1. WOF3 (Cmcm): r2SCAN+rVV10 lattice parameter b 5.514 angstrom, lattice constant c 5.498 angstrom, ρ_calc 6.923 g/cm3, ⟨d_NN⟩ 1.892 angstrom, mean nearest-neighbour distance of F 1.925 angstrom
2. Rb₅KO₂Te (P4/mmm): HSE (remark: without LO-TO splitting) maximum zone-center phonon frequency (no LO-TO splitting) 303 1/cm
3. TaWB (Cmcm): r²SCAN V/N 12.8 Å³/atom
4. wurtzite ZnSe (P63mc): LDA (remark: without LO-TO splitting) maximum zone-center phonon frequency (no LO-TO splitting) 222 1/cm; vs observed: ZnSe (zinc blende, F-43m): highest zone-centre phonon = 205 cm⁻¹ (powder, 300 K, Raman scattering)
5. NaSbSe₂ (R3̄m), -0.75% (112̄0) biaxial strain: Hartree-Fock V/N 27.5 Å³/atom
6. TiPdPtGa (F-43m), on the lattice of TiPdNiGa: HSE calculated band gap 0.00 eV
7. SrGaH₅ (P2₁): GW (G0W0 from r2SCAN) calculated band gap 4.92 eV
8. PtCu₂Al (F4̄3m): RPA@r2SCAN ΔE_f -0.47 eV per atom
9. K₄PdPtH₄ (Cmmm): r²SCAN calculated band gap 1.25 eV
10. Y2CuAl (P4/mmm): PET-OMAD-S (machine-learned potential) V/N 21.5 Å³/atom
11. Na2ZrBr6 (Fm-3m): GGA-PBEsol (remark: without LO-TO splitting) maximum zone-center phonon frequency (no LO-TO splitting) 231 1/cm
12. YSc₂AlN₄ (Cmmm), +1.2% (010) biaxial strain: PET-OMat-S (machine-learned potential) V/N 11.7 Å³/atom
13. SiO2 (P21/c), -1.6% biaxial strain in the (001) plane: GGA-PBEsol lowest zone-center optical phonon frequency (negative if imaginary) 19.13 1/cm, one-third of the trace of the high-frequency dielectric tensor 2.295, long-wavelength index of refraction (isotropic average) 1.515; vs observed: unstrained SiO2 (amorphous): electronic permittivity = 2.25; unstrained SiO2 (quartz): refractive index = 1.544 (at 589 nm, uniaxial crystal)
14. Hf₂TaMoC₄ (I4/mmm): GGA-PBEsol D(E) averaged from about 0.2 eV below to about 0.2 eV above E_F 0.305 states/eV per atom, VRH shear modulus G 210.5 GPa, polycrystalline Young's modulus (Hill) 510.6 GPa, C11 649.8 GPa, C12 130.0 GPa, C13 113.9 GPa
15. Sc₂IrNi₃ (R3̄m): LDA V/N 13.6 Å³/atom
16. ordered HgS₀.₂Se₀.₈ (I4̄), using the Cd₅SSe₄ cell parameters: HISS calculated band gap 0.27 eV
17. wurtzite AlN (P63mc), -1.5% biaxial strain in the (11-20) plane: MEAM (force field) energy difference ΔE with respect to the unstrained lattice 3.057 meV per atom, average in-plane normal stress (+ tensile, − compressive) -2.543 GPa
18. KSnFI₂ (P2₁/m), +3% (001) biaxial strain: HSE06+D3(BJ) calculated band gap 2.98 eV
19. Y₃Zr (Pm3̄m): HSE calculated band gap 0.00 eV
20. TiPt₃ (I4/mmm): GGA-PBEsol lowest zone-center optical phonon frequency (negative if imaginary) 106.3 1/cm
21. TiZn5 (Cmmm), on the lattice of HfZn5: HSE calculated band gap 0.00 eV
22. HfTeSe (C2/m): optB88-vdW V/N 28.7 Å³/atom
23. PtCuPS2 (Cmc21): HISS+SOC calculated band gap 1.10 eV
24. PtAgC₄N₄ (Cmcm), using the NiAgC₄N₄ cell parameters: HSE06+D3(BJ) calculated band gap 0.00 eV
25. ZrS₂ (Pbca): r²SCAN V/N 20.1 Å³/atom
26. ScTiP2 (I41/amd): LDA (remark: doubtful: it includes the strain energy of another functional's geometry) ΔE_f -1.37 eV per atom
27. Sr₂TeI₂ (P3̄m1): HSE06+D3 calculated direct band gap 4.102 eV
28. Sn₂Ge₃S₂Te₃ (Cm): BEEF-vdW (remark: doubtful: it relaxed to a cell whose proportions differ from the given one's by over 8%) V/N 29.2 Å³/atom
29. MgZnPb2As4 (I-4): vdW-DF3-opt1 (remark: without LO-TO splitting) maximum zone-center phonon frequency (no LO-TO splitting) 299 1/cm
30. Cu₂GeTe₃ (Imm2), -2.25% [001] uniaxial strain: LDA V/N 25.8 Å³/atom
31. ordered Ga₀.₅Al₀.₅N (P4̄m2), +1.6% (001) biaxial strain: r²SCAN length of lattice vector a 3.190 angstrom, lattice constant c 8.695 angstrom, ρ_calc 4.681 g/cm3, ⟨d_NN⟩ 1.922 angstrom, minimum distance from Ga to its nearest neighbors 1.953 angstrom, longest Ga–neighbour distance in the first coordination sphere 1.959 angstrom
32. Sn₃GeS₂Se₆ (P3m1), -1.2% [11̄00] uniaxial strain: r2SCAN+D3(BJ) lowest zone-center optical phonon frequency (negative if imaginary) 15.52 1/cm